Computed values

## Ba6N2AsP (space group Fm-3m)
PET-OMAD-S+D3(BJ) (machine-learned potential) results
Debye temperature from elastic wave velocities: 261.5 K

## Sc2AsPO8 (space group I-4m2)
mBJ results
harmonic average of the effective mass of holes over crystal directions: 4.029 m_0

## Ta2SiGe (space group Pmm2), point defect V_Ge^×, supercell size: 32 atoms
DFT (PBEsol) results
density of states within about 0.4 eV of the Fermi energy: 0.451 states/eV per atom

## GeSi2N4 (space group Cc)
DFT (PBEsol) results
calculated largest Eg near the Fermi energy: 3.162 eV
calculated occupied-unoccupied gap: 3.162 eV

## rock-salt barium telluride(110) slab, 19.7 Å thick layer
HSE06 hybrid DFT results
calculated band-gap energy: 1.94 eV

## Pb3CdSSe3 (space group R3m), neutral Pb-on-S antisite, 32-atom cell
DFT (PBEsol) results
calculated occupied-unoccupied gap: 0.000 eV

## β-FeB (space group Pnma)
r2SCAN meta-GGA results
density of states within about 0.2 eV of the Fermi energy: 0.569 states/eV per atom
spin polarization near the Fermi level: -40.36 %
largest local magnetic moment (spin contribution): 1.997 Bohr magnetons
lab value: ordered moment = 1.1 μB (for Fe, 4 K, magnetisation)

## NiO (space group Fm-3m), (001) surface, 4.1 Å film
rigid-ion Morse (force field) results
remark: not the ground state
specific surface energy: 1.10 J/m2

## In5As3Sb2 (space group R3m), (11-20) surface, 8.9 Å film
DFT (PBEsol) results
specific surface energy: 0.44 J/m2

## CoFe (space group P-6m2)
DFT (PBE) results
remark: doubtful
density of states within about 0.2 eV of the Fermi energy: 1.828 states/eV per atom
Fermi-surface average of vF: 2.452 10⁵ m/s

## SnSiO4(100) slab (space group P-421m), 8.9 Å thick layer
DFT (PBE) results
IP: 7.17 eV

## PdCo3Fe4 (space group Im-3m), point defect Co_Pd^×, supercell size: 32 atoms
DFT-LDA results
average outward breathing displacement of the defect's nearest neighbours: -0.084 Å
max. displacement of host atoms: 0.084 Å

## gallium selenide (GaSe) (space group P63/mmc), (11-20) surface plane, 9.6 Å thick layer
DFT (PBEsol) results
remark: doubtful: it includes the strain energy of another functional's geometry
specific surface energy: 0.49 J/m2

## SnSi2 (space group P-3m1), point defect P_Si (next to 1 Si and 3 Sn), 1 in every 16 substituted
DFT (PBE) results
a: 4.160 Å
c-axis length: 10.07 Å
average distance from the dopant site to its 4 nearest neighbors: 2.542 Å
lattice volume change on a per-atom basis: -0.402 %

## Hf3SrBa2O9 (space group Cmmm), point defect F_O (site 2 of 4), F doping level: 11.1%
r2SCAN meta-GGA results
a: 5.899 Å
unit-cell edge length b: 17.57 Å
c-axis length: 4.166 Å
average distance from the dopant site to its 2 nearest neighbors: 2.083 Å
lattice volume change on a per-atom basis: 1.113 %

## Ba3TiFe2O9 (space group P-3m1), neutral O vacancy (site 2 of 3), 30-atom cell
LAK results
remark: doubtful: the moment doesn't fit the electron count, so bands are partly filled on this k-mesh
total magnetic moment per cell: 17.82 Bohr magnetons
largest local magnetic moment (spin contribution): 4.136 Bohr magnetons

## zinc-blende gallium phosphide (space group F-43m), point defect In_Ga, 1 in every 16 substituted
WC results
calculated largest Eg near the Fermi energy: 1.398 eV
calculated occupied-unoccupied gap: 1.398 eV
lab value: undoped GaP (F-43m): band gap = 2.26 eV (approximate)

## Hg3Cd3Se2STe3 (space group Cm), point defect Te_Hg^× (site 2 of 2), supercell size: 36 atoms
PBE+D4 results
largest local magnetic moment (spin contribution): 0.000 Bohr magnetons

## Al4Ru3Ni (space group Im-3m)
DFT (PBEsol) results
volume per atom: 12.8 Å^3/atom

## NbVO4 (space group I41md)
SevenNet-l3i5 (machine-learned potential) results
volume per atom: 11.7 Å^3/atom

## Nb2TaN3(10-10) slab (space group P-62m), 8.9 Å thick layer
DFT (PBE) results
density of states within about 0.2 eV of the Fermi energy: 0.379 states/eV per atom

## tantala (Ta2O5) (space group Cmmm), point defect V_O^× (site 2 of 3), supercell size: 28 atoms, chemical potential limit: Ta-rich
DFT (PBEsol) results
defect formation enthalpy ΔHf: 1.91 eV

## AlInPSb(11-20) slab (space group P3m1), 8.5 Å thick layer
PBE+D3(BJ) results
EA: 3.93 eV

## Al6P5As (space group Pmm2), point defect V_P^× (site 2 of 3), supercell size: 24 atoms
PBE+D3 results
remark: doubtful: the moment doesn't fit the electron count, so bands are partly filled on this k-mesh
total magnetic moment per cell: 0.889 Bohr magnetons
largest local magnetic moment (spin contribution): 0.289 Bohr magnetons